| Crystal | Symmetry | Case | Theory | Remark | Result | observed |
|---|---|---|---|---|---|---|
| Sr2Au3Zn4Al | P-4m2 | neutral Sr-site vacancy, 30-atom cell, chemical potentials of the pure elements | DFT-PBEsol | doubtful: it relaxed to a cell whose proportions differ from the given one's by over 8% | formation enthalpy 3.08 eV | - |
| AgInBi | Immm | (100) surface, 8.3 Å film | HISS | doubtful | density of states N(E) averaged over approximately EF ± 0.2 eV 0.339 states/eV per atom | - |
| Hf4Ni4Bi3Sb | Fmm2 | - | N12 | doubtful: it includes the strain energy of another functional's geometry | heat of formation -0.43 eV/atom | - |
| Mg4Pt5Al | P4/mmm | Zn-for-Al substitution, 1 out of 4 | BEEF-vdW | doubtful: it includes the strain energy of another functional's geometry | energy of substitution 1.01 eV | - |
| NiB | C2/c | Ga-for-B substitution, 1 out of 16 | DFT-r2SCAN | - | unit-cell parameter a 4.203 Å; b 4.201 Å; c-axis length 7.752 Å; mean distance between the dopant and its 2 nearest neighbours 2.089 Å; per-atom volume change ΔV/V0 4.069 % | - |
| ordered Cd0.5Hg0.5O | R-3m | - | DFT-PBEsol | - | V/N 16.5 Å³/atom | Cd0.5Hg0.5O (C2/m): volume = 15.04 Å³/atom (diffraction) |
| HfZr2MoN4 | P3m1 | neutral Zr antisite on the Hf site, 32-atom supercell | DFT-PBEsol | - | density of states N(E) averaged over approximately EF ± 0.4 eV 0.511 states/eV per atom | - |
| Pt8Cu | I4/mmm | neutral Cu antisite on the Pt site (next to 2 Cu and 10 Pt), 27-atom supercell | DFT-r2SCAN | - | avg. 1NN radial relaxation around the defect (+ outward, − inward) -0.032 Å; maximum displacement of a host atom from its unrelaxed position 0.054 Å | - |
| Pd7InGe2 | Fmmm | Si substituting for Ge, 1 in 6 | PET-MAD-S 1.6 (machine-learned potential) | - | energy of substitution -0.58 eV | - |
| Ca3Au9Sn2(010) surface | C2/m | 10.4 Å thick film | DFT-PBEsol | doubtful | density of states N(E) averaged over approximately EF ± 0.2 eV 0.394 states/eV per atom | - |
| antiperovskite Ba3SnO | - | Cl-for-O substitution, 1 out of 8 | AM05 | doubtful: it includes the strain energy of another functional's geometry | energy of substitution 2.42 eV | - |
| Li8S3O | Pm-3m | - | DFT-PBEsol | - | calculated VBM–CBM gap 2.90 eV | - |
| YFeIrSi2(100) surface | I-4m2 | 4.0 Å thick film | N12 | - | net magnetization 0.46 μB per atom | - |
| YAgS2 | P2/m | Hg-for-Ag substitution, 1 out of 8 | WC | - | calculated maximum gap around the Fermi energy 0.845 eV; calculated gap between the highest occupied and lowest unoccupied levels 0.000 eV | - |
| HgBr2 | P-3m1 | nanosheet, layer count 2 | PET-OMat-S+D3(BJ) (machine-learned potential) | - | cleavage energy Ecl 0.21 J m⁻² | - |
| Fe4RuSi7 | I4/mmm | middle impurity pair | DFT-r2SCAN | - | minimum distance between the two ruthenium atoms 3.295 Å | - |